formula  symmetry  case  experimental value  theory  remark  result
hexagonal ZnTe  P6₃mc, No. 186  -1.5% biaxial strain parallel to (0001)  unstrained ZnTe (P63mc): volume 27.59 Å³/atom (diffraction)  bond-order (force field)  -  cell volume per atom 26.9 A^3/atom
Sr₂NCl  R3̄m, No. 166  ε_biax = +2% in the (0001) plane, all other strains zero  -  CHGNet 0.3.0+D3(BJ) (machine-learned potential)  -  lowest optical-branch frequency at the BZ center (negative for an imaginary mode) 78.60 cm-1
InAlAsSb  Pmm2, No. 25  -  -  DFT-PBEsol  -  cell volume per atom 28.5 A^3/atom
ThNiPb  P6̄2m, No. 189  -  -  PET-OMat-S (machine-learned potential)  -  lowest optical-branch frequency at the BZ center (negative for an imaginary mode) 43.75 cm-1
Al₄PN₃  P4̄3m, No. 215  -  -  hybrid DFT (HSE06)  doubtful: the step to a band edge, which was taken from another method's bands, may not hold here  computed Eg 0.57 eV
SnGe  Fmmm, No. 69  sheared by +1.5% between the [010] and [100] axes  -  PW91  -  density of states within about 0.2 eV of the Fermi energy 0.405 states/eV per atom
Sc₂GaAlN₄  Imm2, No. 44  -  -  PET-MAD-S 1.6 (machine-learned potential)  -  cell volume per atom 10.2 A^3/atom
Ge2Si3C5  Cm  -  -  DFT-PBE  -  average distance from the Ge site to its 4 nearest neighbors 1.980 angstrom
m-HfO₂  -  -  -  DFT (LDA)  doubtful: it includes the strain energy of another functional's geometry  E − E_fluorite -55.10 meV atom⁻¹
VFeC  P3m1, No. 156  under uniaxial strain of +1.6% in the [0001] direction  -  MACE-MPA-0 (machine-learned potential)  -  cell volume per atom 10.0 A^3/atom
Cu2AuAg  Pmm2  +1% biaxial strain in the (001) plane  -  DFT-PBE  doubtful  density of states within about 0.2 eV of the Fermi energy 0.303 states/eV per atom
Sn₂SrCaHf₄O₁₂  I4/mmm, No. 139  -  -  DFT (r2SCAN)  doubtful: it includes the strain energy of another functional's geometry  E_f -3.06 eV/atom
AlGaN2  P3m1  -  -  HSEsol  -  computed Eg 3.99 eV
AgIn  P4/mmm, No. 123  +3.6% biaxial strain parallel to (001)  -  revPBE+D3(BJ)  doubtful  average Fermi velocity 11.23 10⁵ m/s; energy difference ΔE with respect to the unstrained lattice 13.43 meV atom⁻¹
Fe₂CoNi₂  R3̄m, No. 166  -1.5% biaxial strain parallel to (0001)  -  DFT-PBEsol  -  magnetic moment per atom 1.51 μB per atom
NbVN₂  P3m1, No. 156  under uniaxial strain of -1% in the [11̄00] direction  -  vdW-DF-cx  -  average Fermi velocity 2.668 10⁵ m/s
Sc2AlN3  C2/m  -  -  DFT-PBE  -  lowest optical-branch frequency at the BZ center (negative for an imaginary mode) -72.88 cm-1
PbSnSSe  R3m, No. 160  -  -  PET-OMAD-S (machine-learned potential)  -  compression modulus 53 GPa
TiYAl₂O₆  P4/mmm, No. 123  -  -  MACE-MPA-0 (machine-learned potential)  -  stiffness matrix element C44 75.53 GPa
W3MoSi8  C2/m  at 5 GPa  -  DFT-PBEsol  -  longest W bond length in the first coordination shell 2.604 angstrom; (V − V0)/V0 -2.072 %
TaNb₂WC₄  Pmm2, No. 25  +1.5% biaxial strain parallel to (001)  -  DFT-PBEsol  -  cell volume per atom 11.3 A^3/atom
HfTaC2  P4/mmm  -  -  DFT-PBEsol  without LO-TO splitting  highest-frequency Γ mode without LO–TO splitting 638 cm-1
CsCl-type CsBr  Pm3̄m, No. 221  under 1.5 GPa  CsBr (CsCl type, Pm-3m) at ambient pressure: a = 4.287 Å (288 K); CsBr (cubic, Pm-3m) at ambient pressure: density 4.44 g/cm³  DFT (r2SCAN)  -  lattice parameter a 4.214 angstrom; density ρ 4.724 g/cm^3; average nearest-neighbor distance 3.649 angstrom; minimum distance from Br to its nearest neighbors 3.649 angstrom; longest Br bond length in the first coordination shell 3.649 angstrom; (V − V0)/V0 -7.551 %
Ga₂AlN₃  P3m1, No. 156  +2.4% [0001] uniaxial strain, lateral dimensions fixed  -  DFT-PBEsol  -  average nearest-neighbor distance 1.935 angstrom; minimum distance from Ga to its nearest neighbors 1.948 angstrom; longest Ga bond length in the first coordination shell 1.990 angstrom
HfZr3N4  R-3m  -  -  DFT-PBEsol  -  lattice parameter a 3.206 angstrom; c 31.52 angstrom; density ρ 9.025 g/cm^3; average nearest-neighbor distance 2.258 angstrom; minimum distance from Hf to its nearest neighbors 2.237 angstrom; longest Hf bond length in the first coordination shell 2.237 angstrom
Hf₂AuAl₃  R3̄m, No. 166  +2.4% biaxial strain parallel to (112̄0)  -  vdW-DF-cx  -  density of states within about 0.2 eV of the Fermi energy 0.713 states/eV per atom; energy difference ΔE with respect to the unstrained lattice 17.14 meV atom⁻¹; mean in-plane stress σ∥ (positive = tensile) 6.290 GPa
SnSSe  P3m1, No. 156  +2.4% biaxial strain parallel to (0001)  -  r2SCAN+D3(BJ)  -  (0001) out-of-plane strain -2.131 %
NiPt  P-6m2  +3.6% uniaxial strain along [0001]  -  DFT-PBEsol  -  strain averaged over the two transverse directions -0.964 %
MgMn6Sn6  P6/mmm  -1.5% biaxial strain in the (0001) plane, other dimensions held  unstrained MgMn6Sn6 (P6/mmm): ordered moment 2.29 μB (single crystal, for Mn, 5 K, single-crystal neutron diffraction)  DFT-PBEsol  -  density of states within about 0.4 eV of the Fermi energy 0.613 states/eV per atom; spin polarization near the Fermi level -25.07 %; maximum local spin moment 2.240 μ_B; energy difference ΔE with respect to the unstrained lattice 7.774 meV atom⁻¹; mean in-plane stress σ∥ (positive = tensile) -4.843 GPa
Zn₂Al₂O₅  P6₃/mmc, No. 194  under 12 GPa  -  PBEsol+D3(BJ)  -  me* 0.33 m₀
MnPdTe2  P-3m1  -1.5% uniaxial strain along [0001], other dimensions held  -  DFT-PBEsol  -  average nearest-neighbor distance 2.756 angstrom; minimum distance from Mn to its nearest neighbors 2.748 angstrom; longest Mn bond length in the first coordination shell 2.803 angstrom
Ge3Si  P3m1  -  -  hybrid DFT (HSE06)  -  computed Eg 0.86 eV